First-principles data

- Sc3MnNi6Cu6 (R3, rhombohedral): r2SCAN meta-GGA mean atomic volume 13 Å3/atom
- CsKCuBrCl6 (I-4m2): GGA-PBEsol mean atomic volume 28 Å3/atom
- AuPb3 (I-42m, tetragonal): PET-OMAD-S (machine-learned potential) mean atomic volume 27 Å3/atom [expt.: volume 26.27 Å³/atom (diffraction)]
- V6MoWMn8 (Fmmm, orthorhombic): GGA-PBEsol mean atomic volume 12 Å3/atom
- Ba2TiMnSe6 (P-3m1, trigonal): PET-OMat-S (machine-learned potential) mean atomic volume 26 Å3/atom
- cubic RbPbBr3: PET-OMAD-S (machine-learned potential) mean atomic volume 40 Å3/atom
- Zr5RuFe4 (P4/mmm): PET-OMat-S (machine-learned potential) mean atomic volume 16 Å3/atom
- Y4Ag4Se3STe4 (Pm): MACE-MPA-0 (machine-learned potential) mean atomic volume 27 Å3/atom